When hexagonal NbWTe4 (P-6m2) is calculated with optB88-vdW, the volume per atom is 27.2 Å³ per atom.
When tetragonal C3Si (P-4m2) is calculated with Tersoff (force field), the volume per atom is 8.8 Å³ per atom.
We ran GFN1-xTB (tight binding) on LiAg7 (Fm-3m) and found that its volume per atom is 18.4 Å³ per atom.
We ran r²SCAN on Mg5Sn2O7 (C2/m) and found that its volume per atom is 12.4 Å³ per atom.
We ran GGA-PBEsol on monoclinic PtSTe (Cm) (ε_[010] = +1.5%, uniaxial) and found that its volume per atom is 21.6 Å³ per atom.
When rhombohedral Mn2Te3 (R-3c) (+0.8% (0001) biaxial strain) is calculated with MACE-MPA-0 (machine-learned potential), the volume per atom is 26.0 Å³ per atom.
We ran PET-OMat-S (machine-learned potential) on Cu3Au-type Ni3Pt and found that its volume per atom is 12.1 Å³ per atom.
We ran GGA-PBE on BN (F-43m) and found that its volume per atom is 6.0 Å³ per atom. As measured, it has a volume of 5.91 Å³/atom (diffraction).
We ran GGA-PBEsol on cubic IrNiSi (F-43m) and found that its volume per atom is 13.8 Å³ per atom.
We ran MACE-MPA-0 (machine-learned potential) on monoclinic Zr5WN6 (C2/m) and found that its volume per atom is 11.9 Å³ per atom.
We ran GGA-PBEsol on tetragonal TaBi2SbO10 (P4mm) (P = 1.5 GPa) and found that its volume per atom is 20.3 Å³ per atom.
We ran DFT-LDA on tetragonal PbTiO3 (P4mm) (+2.4% (001) biaxial strain) and found that its volume per atom is 12.2 Å³ per atom. As measured, unstrained PbTiO3 (P4mm) has a volume of 12.62 Å³/atom (298 K, diffraction).
When tetragonal ordered In0.5Al0.5P (P-4m2) is calculated with MS2, the volume per atom is 22.9 Å³ per atom.
When orthorhombic FePO4 (Cmcm) (ferromagnetic) is calculated with GGA-PBEsol, the volume per atom is 10.8 Å³ per atom. Experimentally, FePO4 (P3121) has a volume of 13.73 Å³/atom (diffraction).
When tetragonal CsAgF3 (I4/mcm) is calculated with GGA-PBEsol, the volume per atom is 17.2 Å³ per atom. Experimentally, CsAgF3 (I4/mcm) has a volume of 17.94 Å³/atom (diffraction).
We ran MEAM (force field) on orthorhombic Mn2Fe3Ni3 (Pmm2) and found that its volume per atom is 11.7 Å³ per atom.
We ran PET-MAD-S 1.6 (machine-learned potential) on tetragonal Zn5Sn7 (I4mm) and found that its volume per atom is 23.0 Å³ per atom.
When monoclinic HfPt3Si4 (Pm) is calculated with r²SCAN, the volume per atom is 16.0 Å³ per atom.
When tetragonal PbSrTi2O6 (P4mm) is calculated with GGA-PBEsol, the volume per atom is 12.0 Å³ per atom.
When LaZn (Pm-3m) is calculated with r²SCAN+rVV10, the volume per atom is 26.1 Å³ per atom. As measured, it has a volume of 26.37 Å³/atom (diffraction).
We ran GGA-PBEsol on layered perovskite Sr2RuO4 (I4/mmm) (-3% (001) biaxial strain) and found that its volume per atom is 12.7 Å³ per atom. Experiment gives unstrained Sr2RuO4 (I4/mmm) a volume of 13.75 Å³/atom (diffraction).
When cubic TaAl2 (Fm-3m) is calculated with r²SCAN, the volume per atom is 20.2 Å³ per atom.
We ran PBE+U on monoclinic Zn2MnFeF10 (P21/c) and found that its volume per atom is 13.2 Å³ per atom.
We ran r²SCAN on tetragonal Bi2RuVO6 (P4/mmm) (P = 8 GPa) (remark: doubtful) and found that its volume per atom is 11.6 Å³ per atom.